| Compound | Space group | Case | Method | Remark | Result | experiment |
|---|---|---|---|---|---|---|
| SnGeSi10 | Pmm2 | P-for-Si substitution (site 8 of 10), 1 in 20 | r²SCAN | - | length of lattice vector a 3.935 Å; lattice constant b 3.902 Å; lattice parameter c 16.62 Å; average nearest-neighbor distance at the 4-coordinate dopant site 2.457 Å; change in cell volume per atom -0.650 % | - |
| La-Rh compound La7Rh3 | P6_3mc | Ni-for-Rh substitution, 1 in 12 | PBE0 | doubtful | calculated widest DOS gap near the Fermi level EF 0.770 eV; calculated energy gap between occupied and unoccupied states 0.770 eV; total magnetic moment per cell 1 Bohr magnetons | undoped La7Rh3 (D10_2, P63mc): band gap = 0 eV (a metal, no gap) |
| Cu-Zn-Al compound CuZn2Al | Pmmn | (100) surface, 6.4 Å film | HSE | - | calculated VBM–CBM gap 0.00 eV | - |
| HfZrCoSi2 | C2/m | (010) surface, 5.8 Å film | r²SCAN+rVV10 | - | average DOS within approximately ±0.2 eV of the Fermi level 0.866 states/eV per atom | - |
| CuBO2 | I-42d | In substituting for B, 1 in 10 | HSE | - | calculated widest DOS gap near the Fermi level EF 1.960 eV; calculated energy gap between occupied and unoccupied states 1.960 eV | - |
| scandium telluride Sc2Te3 | R-3c | - | r²SCAN | - | mean atomic volume 30.5 A^3/atom | Sc2Te3 (Fddd): volume = 29.41 Å³/atom (298 K, diffraction) |
| barium strontium rhodium oxide BaSrRhO3 | C2/m | (100) surface, 13.0 Å film | r²SCAN+D3(BJ) | - | average DOS within approximately ±0.2 eV of the Fermi level 0.357 states/eV per atom | - |
| Pd-Ni-In compound Pd4NiIn5 | P4/mmm | (110) surface, 6.8 Å film | GGA-PBEsol | - | average DOS within approximately ±0.2 eV of the Fermi level 0.538 states/eV per atom | - |
| scandium rhodium telluride Sc6RhTe2 | P31m | - | HSE | - | average DOS within approximately ±0.4 eV of the Fermi level 0.743 states/eV per atom | - |
| zinc gallium oxide ZnGa2O4 | Imma | - | HSE | - | calculated widest DOS gap near the Fermi level EF 3.375 eV; calculated energy gap between occupied and unoccupied states 3.375 eV | - |
| IrSnSe | P21/c | As substituting for Sn, 1 in 12 | r²SCAN | - | substitution energy E_sub 0.62 eV | - |
| LaGa3Al | I4mm | (100) surface, 4.5 Å film | r²SCAN+SOC | doubtful | average DOS within approximately ±0.2 eV of the Fermi level 0.704 states/eV per atom | - |
| LiAgHgSnS3Te | P1 | - | LDA | doubtful: the gap is so narrow that the bands may be inverted | hole effective mass (harmonic mean over directions) 0.175 m0 | - |
| Ni9Hf4Ti5 | P31m | - | SCAN | - | net magnetic moment μ 0.12 μB per atom | - |
| iron bismuth fluoride FeBi2F8 | C2/m | - | GGA-PBEsol | - | lowest zone-center optical phonon frequency (negative if imaginary) 71.74 cm-1 | - |
| barium lanthanum oxide BaLa2O4 | Cmcm | neutral missing La atom, 28-atom cell, from the pure elements | r²SCAN+D3(BJ) | - | E_form 12.52 eV | - |
| ZrSeH2 | R3m | - | WC | - | mean atomic volume 12.1 A^3/atom | - |
| calcium manganese bromide Ca2MnBr6 | C2/m | 2D slab, 2 layers | LDA | - | max. atomic spin moment ms 4.324 Bohr magnetons | - |
| Cd4SSe2Te | Pma2 | In-for-Cd substitution (next to 1 S, 1 Se and 2 Te), 1 in 16 | BLYP | doubtful: it includes the strain energy of another functional's geometry | substitution energy E_sub 0.58 eV | - |
| tantalum vanadium tin sulfide TaV2SnS8 | P2/m | Ga-for-vanadium substitution (site 2 of 2), 1 in 4 | LDA | doubtful: it includes the strain energy of another functional's geometry | substitution energy E_sub 1.45 eV | - |
| ZrTeS4 | - | Br-for-S substitution (next to 2 Te and 1 Zr) in a sheet, 1 in 48 | HSE | - | total magnetic moment per cell 1 Bohr magnetons; max. atomic spin moment ms 0.237 Bohr magnetons | - |
| Sr-Mg-Au-Al compound SrMg2Au4Al | R-3m | (10-10) surface, 5.2 Å film | HSEsol | - | work function φ 3.66 eV | - |
| hafnium titanium sulfide HfTi4S10 | P-3m1 | neutral Ti self-interstitial, 60-atom cell, from the pure elements | r²SCAN+D3(BJ) | - | E_form -2.54 eV | - |
| TaGeSb | P4/nmm | - | PET-OMAD-S (machine-learned potential) | - | G_Hill 78.45 GPa; aggregate Young's modulus Y (VRH) 196.4 GPa; c11 183.3 GPa; c12 114.4 GPa; c13 80.88 GPa; c33 273.2 GPa | - |
| MgAs2O6 | P-31m | - | SevenNet-l3i5 (machine-learned potential) | - | bulk modulus K 133 GPa | - |
| iron cobalt germanide FeCo3Ge | Cmcm | (001) surface, 7.9 Å film | GGA-PBEsol | - | specific surface energy 2.12 J m⁻² | - |
| Ba3FeRuZnO9 | P3m1 | - | SevenNet-0 (machine-learned potential) | not the ground state | mean atomic volume 13.8 A^3/atom | - |
| tin selenide Sn3Se4 | C2/m | (110) surface, 11.5 Å film | r²SCAN | - | specific surface energy 0.21 J m⁻² | - |
| Ti3Nb2Al2 | R-3m | - | LDA | - | average DOS within approximately ±0.4 eV of the Fermi level 1.125 states/eV per atom | - |
| barium aluminum tin hydride BaAlSnH | - | (11-20) slab, about 11 Å thick (on the ordered crystal's own axes), with I for the outermost H | GGA-PBEsol | - | EA 3.86 eV | - |
| Al8P5Sb3 | Amm2 | S-for-P substitution (site 1 of 4), 1 in 20 | HSE | doubtful: the k-mesh, or the interpolation on it, may be too coarse | calculated widest DOS gap near the Fermi level EF 1.118 eV | - |
| VW2GeSi5 | Fmm2 | - | r²SCAN | - | formation energy per atom -0.27 eV atom⁻¹ | - |